BiNiO3 (R3c), +2% uniaxial strain along [0001] | HSE06 | computed band gap Eg: 0.00 eV [expt.: unstrained BiNiO3 (triclinic distorted perovskite, P-1): band gap = 1.1 eV (powder, soft X-ray emission and absorption)]
ClNa (No. 160), (112̄0) plane strained biaxially by +3% | r²SCAN | computed band gap Eg: 5.48 eV [expt.: unstrained ClNa (phase not stated): band gap = 8.5 eV (approximate, exciton absorption not clearly separated, optical absorption)]
B2 InRh, +1.5% axial strain in the [111] direction | PBEsol+DMFT | computed band gap Eg: 0.00 eV
MgO₅Zn₄ (No. 71) | BEEF-vdW | computed band gap Eg: 1.51 eV [expt.: Mg0.2Zn0.8O (wurtzite, P63mc): band gap = 3.58 eV (film, 300 K, UV-Vis transmittance and reflectance)]
Rb₃TaTe₄ (No. 217), (001) plane strained biaxially by +3.6% | DD-PBE0 | computed band gap Eg: 2.62 eV
KLiNb2S6 (R3), +1% biaxial strain in the (10-10) plane | HSE06 | computed band gap Eg: 2.01 eV
Mg4ZnHgAs4 (P3m1), -3% uniaxial strain along [0001] | HSE06 | computed band gap Eg: 0.59 eV
C₁₀H₁₀O₂S₂ (No. 15), (010) plane strained biaxially by +0.75% | LDA | computed band gap Eg: 3.60 eV
kyanite (Al₂O₅Si), +3% axial strain in the [010] direction | HSE06 | computed band gap Eg: 7.54 eV [expt.: unstrained Al2O5Si (kyanite, P-1): band gap = 9.4 eV (300 K, normal-incidence specular reflectance)]
Al₄As₃B₂N₂P (No. 1), under 15 GPa | TASK | computed band gap Eg: 0.43 eV
Ag₃AuInNi (No. 187), in the unit cell of NiAuCu₃In | LAK | computed band gap Eg: 0.00 eV
O₂Si (No. 180), -1.2% axial strain in the [0001] direction | HSE06 | computed band gap Eg: 7.51 eV [expt.: unstrained O2Si (amorphous, fused silica): band gap = 8.9 eV]
CaLaPTe (No. 160) | HSE06 | computed band gap Eg: 1.37 eV
Al₇P₆Sb (No. 8), +0.75% axial strain in the [010] direction | HSE06 | computed band gap Eg: 1.27 eV
Al₂O (No. 141), in the unit cell of Sc₂O | HSE06 | computed band gap Eg: 0.00 eV
S₄Se₃Sn₄Te (No. 156) | HSE06+D3(BJ) | computed band gap Eg: 0.00 eV
Hf₃In₂Ir₂MgNi (No. 38) | r²SCAN | computed band gap Eg: 0.00 eV
Ba₂BiI (No. 123) | WC | computed band gap Eg: 0.00 eV
MnCo4Pd (P3m1) | r²SCAN | computed band gap Eg: 0.00 eV
Bi₂O₆Pb (No. 162) | LDA | computed band gap Eg: 0.47 eV [expt.: band gap = 1.92 eV (PbSb2O6 type)]
Co₆MnPt₅ (No. 65) | r²SCAN | computed band gap Eg: 0.00 eV
Cs₃I₂ORb (No. 71), (001) in-plane biaxial strain of +2%, no out-of-plane cell relaxation | PBE0 | computed band gap Eg: 2.73 eV
Al₃In₄Sb₇ (No. 160), R3m-ordered, unlike-pair fraction 43% | LDA | computed band gap Eg: 0.17 eV
C₇H₆As₂ (No. 4) | GW (G₀W₀@PBEsol) | computed band gap Eg: 3.43 eV